Computed values

GGA-PBEsol gives Ag3As2Ca3Sb (No. 189) an atomic volume of 21.6 A^3/atom.
r²SCAN+SOC gives IrPt2Al4 (C2/m) an atomic volume of 15.1 A^3/atom.
r²SCAN predicts that Ca2F2Te (No. 69) has an atomic volume of 19.6 A^3/atom.
HSE predicts that ordered Sn0.5Si0.5C3 (No. 82) has an atomic volume of 8.7 A^3/atom.
GGA-PBEsol gives ordered Zr0.5Ti1.5CS (No. 156) an atomic volume of 12.8 A^3/atom.
MACE-MPA-0 (machine-learned potential) predicts that Ca3Zn (No. 62) has an atomic volume of 33.9 A^3/atom.
SevenNet-l3i5 (machine-learned potential) gives C2Hf4N3Ti (No. 71) an atomic volume of 11.7 A^3/atom.
GGA-PBEsol gives Co4NiPt4Rh5 (No. 6) an atomic volume of 13.1 A^3/atom.
SevenNet-l3i5 (machine-learned potential) predicts that Ag3AuIn (No. 160) has an atomic volume of 19.2 A^3/atom.
PET-OMAD-S (machine-learned potential) gives ordered Y2AgIn0.5Ga0.5 (No. 166) an atomic volume of 23.4 A^3/atom.
GGA-PBEsol predicts that F6Li2Te (No. 149) has an atomic volume of 12.1 A^3/atom.
MACE-MPA-0 (machine-learned potential) gives IO6PbSc (No. 149) an atomic volume of 15.4 A^3/atom.
Measurements on Sb2Se3 (Pnma) find a volume of 26.92 Å³/atom (diffraction). r²SCAN+D3(BJ) predicts that Sb2Se3 (C2/m) has an atomic volume of 27.1 A^3/atom.
r²SCAN+D3(BJ) gives HfS4Te2TiV (No. 8) an atomic volume of 22.9 A^3/atom.
GGA-PBEsol gives F8Zn2Zr (No. 12) an atomic volume of 12.7 A^3/atom.
GGA-PBEsol predicts that Hf3RhS6 (R-3) has an atomic volume of 18.5 A^3/atom.
MACE-MPA-0+D3(BJ) (machine-learned potential) gives Cs2MgZnAg2S4 (C222) an atomic volume of 26.5 A^3/atom.
r²SCAN predicts that GePdSi2Sr (No. 5) has an atomic volume of 19.2 A^3/atom.
r²SCAN gives CaCuRuSrZn6 (No. 8) an atomic volume of 20.1 A^3/atom.
GGA-PBEsol gives BaTeSe2 (C2/c) an atomic volume of 29.6 A^3/atom.
Measurements on O3Y2 (Ia-3) find a volume of 14.89 Å³/atom (diffraction). r²SCAN predicts that monoclinic O3Y2 has an atomic volume of 13.8 A^3/atom.
HSE predicts that N3ScW (No. 11) has an atomic volume of 13.9 A^3/atom.
DFT-LDA predicts that ordered Mg2Sc3Hf0.5Zr0.5 (No. 139) has an atomic volume of 21.9 A^3/atom.
GGA-PBEsol predicts that ordered Ba1.5Sr0.5CaMg (No. 71) has an atomic volume of 43.4 A^3/atom.
r²SCAN+D3(BJ) predicts that AlAs2Zr6 (No. 189) has an atomic volume of 20.1 A^3/atom.
MACE-MPA-0 (machine-learned potential) gives Zr2Nb2Ta4SiGe3 (I4mm) an atomic volume of 17.9 A^3/atom.
optB88-vdW gives ordered Ti3Te0.5Se0.5 (No. 200) an atomic volume of 17.0 A^3/atom.
GGA-PBEsol gives ordered ZnSi0.25Ge0.75O3 (No. 2) an atomic volume of 9.1 A^3/atom.
PET-OMAD-S (machine-learned potential) predicts that Pd7Au2 (C2/m) has an atomic volume of 15.1 A^3/atom.
SevenNet-l3i5 (machine-learned potential) gives CeCo2La3N2Ni2 (No. 69) an atomic volume of 18.7 A^3/atom.
GGA-PBEsol predicts that Cu2TaZn3 (No. 123) has an atomic volume of 13.3 A^3/atom.
GGA-PBEsol predicts that Br2I4Rb2Tc (No. 12) has an atomic volume of 34.8 A^3/atom.